First-principles data

formula & space group & case & lab value & functional & remark & result \\
\hline
FeSi-type chromium monosilicide & - & - & formation enthalpy -15 kcal/mol, or -0.325 eV/atom (298 K) & r2SCANh & - & formation energy -0.06 eV/atom \\
EuZn2P2 & P-3m1, trigonal & - & - & rev-vdW-DF2 & - & volume 19.4 Å³/atom \\
Tl$_6$SI$_4$ & P4/mnc & - & band gap 2.04 eV & HSE06 hybrid DFT & - & computed least direct gap 2.37 eV \\
1T-TiTe2 & P-3m1 & - & volume 26.76 Å³/atom (diffraction) & GGA-PBEsol & - & volume 25.4 Å³/atom \\
AlB2-type vanadium diboride & - & - & volume 7.82 Å³/atom (diffraction) & RPBE & - & volume 8.0 Å³/atom \\
KSb$_5$S$_8$ & Pc & - & - & SCAN & - & formation energy -0.43 eV/atom \\
beta-ferrous selenide & P4/nmm & - & a = 3.765, c = 5.518 Å (tetragonal) & MS2 & - & lattice constant a 3.832 Å; lattice constant c 5.868 Å \\
half-Heusler NiHoSb & - & - & a = 6.29 Å (diffraction) & B3LYP & - & lattice constant a 6.377 Å \\
zinc-blende AlP & F-43m & - & refractive index 3 (zincblende, at 500 nm) & PBE+D3 & of the electrons alone, at long wavelengths & refractive index 2.84; birefringence 0.000 \\
columbite-type magnesium metaniobate & - & - & formation enthalpy -2576 kJ/mol (powder, DSC heat of reaction of MgO with Nb2O5) & RPBE & - & formation energy -2.57 eV/atom \\
alpha-titanium aluminium carbide 312 & - & - & - & rVV10 & - & volume 12.9 Å³/atom \\
ilmenite ferrous titanate & R$\bar{3}$ & - & bulk modulus 170 GPa (ilmenite) & vdW-DF3-opt2, under hydrostatic pressure & - & bulk modulus 194 GPa \\
Mg3Al2Si3O12 & Ia-3d & - & shear modulus 89.6 GPa (pyrope), Poisson's ratio 0.274 (295 K, Voigt-Reuss-Hill average of measured elastic constants), C11 295 GPa (pyrope, garnet, single crystal, 298 K), C12 111.1 GPa (pyrope, garnet, single crystal, 298 K) & optB88-vdW & - & isotropic shear modulus 87.1 GPa; isotropic Young's modulus 222 GPa; isotropic Poisson's ratio 0.275; elastic constant C11 283 GPa; elastic constant C12 105 GPa; elastic constant C13 105 GPa \\
TbMnO$_3$ (terbium manganite) & Pnma & - & a = 5.302, b = 5.856, c = 7.401 Å (orthorhombic distorted perovskite, single crystal, 300 K, Pbnm setting, diffraction, on the paper's own axes) & revTPSS & - & lattice constant a 5.864 Å; lattice constant b 7.359 Å; lattice constant c 5.243 Å \\
ScAlO3 perovskite & Pnma & - & volume 9.30 Å³/atom (293 K, diffraction) & MS2 & - & volume 9.3 Å³/atom \\
CuLa$_3$O$_2$S$_3$ & Pnma & - & a = 14.032, b = 3.934, c = 12.521 Å (diffraction, on the paper's own axes) & PBE0 & - & lattice constant a 14.044 Å; lattice constant b 3.935 Å; lattice constant c 12.547 Å \\
galena (lead sulphide) & Fm$\bar{3}$m & after r2SCAN+rVV10 structural relaxation & band gap 0.41 eV (cubic, 298 K) & HSE06 hybrid DFT & - & computed band gap 0.84 eV \\
Na2Ti6O13 & C2/m & - & volume 12.20 Å³/atom (diffraction) & SCAN & - & volume 12.1 Å³/atom \\
Pd$_3$Lu & Pm$\bar{3}$m & - & volume 16.43 Å³/atom (diffraction) & HSE06+D3 & - & volume 15.9 Å³/atom \\
cotunnite-type calcium dihydride & - & - & formation enthalpy -188.7 kJ/mol (orthorhombic, 298 K) & BLYP & - & formation energy -0.61 eV/atom \\
rock-salt gadolinium monoarsenide & - & - & - & r2SCAN0 & - & spin moment of Gd 7.07 μB \\
Heusler Co2FeGe & Fm-3m & - & ordered moment 2.56 μB (for Fe, 5 K, powder neutron diffraction) & GGA-PBEsol & - & spin moment of Co 1.34 μB; spin moment of Fe 2.76 μB \\
huanzalaite (magnesium tungsten oxide) & - & - & - & revPBE+D3 & - & elastic constant C33 277 GPa; elastic constant C44 73.1 GPa; elastic constant C66 42.0 GPa \\
K2Mg(CO3)2 & R-3m & - & bulk modulus 57 GPa (single crystal, synchrotron single-crystal XRD in a diamond-anvil cell) & vdW-DF-cx, Reuss's bound, as under hydrostatic pressure & - & bulk modulus 50 GPa \\